Calculated properties

Formula	Symmetry	Method	Result	experimental value
spinel Mn₂O₄Zn	-	HSE	volume 10.8 Å³/atom	volume 10.80 Å³/atom (diffraction)
Bi₃Cs₁₃F₄	Im3̄m, #229	r²SCAN	density 4.63 g/cm³; cohesive energy 2.34 eV/atom; states at Fermi level 0.137 per eV per atom	-
BaCuFeH₆	F4̄3m, #216	r²SCAN	density 4.30 g/cm³; energy above competing phases 278 meV/atom; cohesive energy 2.73 eV/atom; states at Fermi level 0.14 per eV per atom	-
PtSi₃Sr	I4mm, #107	r2SCAN+rVV10	top edge of the filled d states -2.47 eV	-
Al₃CoEuSi	Cmcm, #63	r²SCAN	density 5.20 g/cm³; cohesive energy 4.11 eV/atom; states at Fermi level 0.382 per eV per atom	-
CaPtSb	Pnma	r²SCAN	energy of formation -1.09 eV/atom	-
AuNbO₄Tl₂	Amm2, #38	r²SCAN	volume 16.5 Å³/atom	-
BeCsF₃	Pm3̄m, #221	r2SCAN0	calculated least direct gap 9.02 eV; density 5.27 g/cm³; energy above competing phases 671 meV/atom	-